Calculated properties

[GGA-PBE] orthorhombic ZrMo3Fe3Si6 (Cmm2, #35), under 15 GPa pressure (remark: not the ground state): DOS within ~0.4 eV of E_F = 0.665 states/eV per atom, electron spin polarization in an energy window around E_F = -6.94 %, maximum local spin moment = 1.755 Bohr magnetons
[DFT-LDA] rhombohedral AgBiF4 (R-3m, #166) (remark: doubtful): harmonic mean of the directional hole effective masses = 3.098 m_0
[GFN1-xTB (tight binding)] trigonal Al3P2As (P3m1, #156), ε_biax = -1.2% in the (0001) plane: V/N = 21.1 Å³ per atom
[GGA-PBEsol] MnZn3 (Pm-3m) (remark: not the ground state): V/N = 13.0 Å³ per atom; vs measured: volume 14.38 Å³/atom (diffraction)
[PBE+D3(BJ)] monoclinic ordered SnS1.75Se0.25 (Pm, #6): ΔH_f = -0.51 eV/atom
[LDA+U] orthorhombic CoNiF4 (Cmmm, #65), ε_biax = +1.2% in the (001) plane (remark: doubtful: the cell isn't fully relaxed): V/N = 10.9 Å³ per atom
[GGA-PBEsol] orthorhombic Sb2O5 (Cmmm, #65): a-axis length = 3.936 Å, lattice parameter b = 12.88 Å, unit-cell edge length c = 3.818 Å, ρ = 5.551 g/cm³, nearest-neighbor distance averaged over all atoms = 1.945 Å; vs measured: Sb2O5 (C2/c): density 6.7 g/cm³
[r²SCAN] monoclinic YAlSi2O7 (C2, #5): theoretical band gap = 5.47 eV
[GGA-PBE] LaAlO3 (Imma): structural energy difference relative to the Pm-3m form = -6.96 meV atom⁻¹
[AM05] monoclinic Mg2TiSiO6 (Cm, #8) (remark: without LO-TO splitting): highest Γ-point phonon frequency = 975 cm⁻¹
[rigid-ion Morse (force field)] trigonal ordered Sn0.5Si0.5O2 (P-3m1, #164): C44 = 18.09 GPa, Poisson's ratio (Hill) = 0.367, longitudinal sound velocity v_l (polycrystalline) = 6.985 km s⁻¹, transverse sound velocity v_t of the polycrystalline aggregate = 3.198 km s⁻¹, Debye temperature derived from elastic moduli = 381.3 K
[GGA-PBE] trigonal Au2PbSnO4 (P-3m1, #164): V/N = 17.7 Å³ per atom
[GGA-PBEsol] tetragonal NaLaMn2O6 (P4/mmm, #123) (remark: not the ground state): maximum local spin moment = 2.627 Bohr magnetons
[revTPSS] monoclinic ordered Zr0.5Ti0.5Se2 (P21/m, #11): theoretical band gap = 0.40 eV
[r²SCAN] rutile-type SiO2, uniaxially strained by +2.4% along [110]: static dielectric constant = 12.0; vs measured: unstrained SiO2 (amorphous, fused silica): static permittivity 3.78
[PBE+D3(BJ)] trigonal HfSnS2Te2 (P3m1, #156): V/N = 26.3 Å³ per atom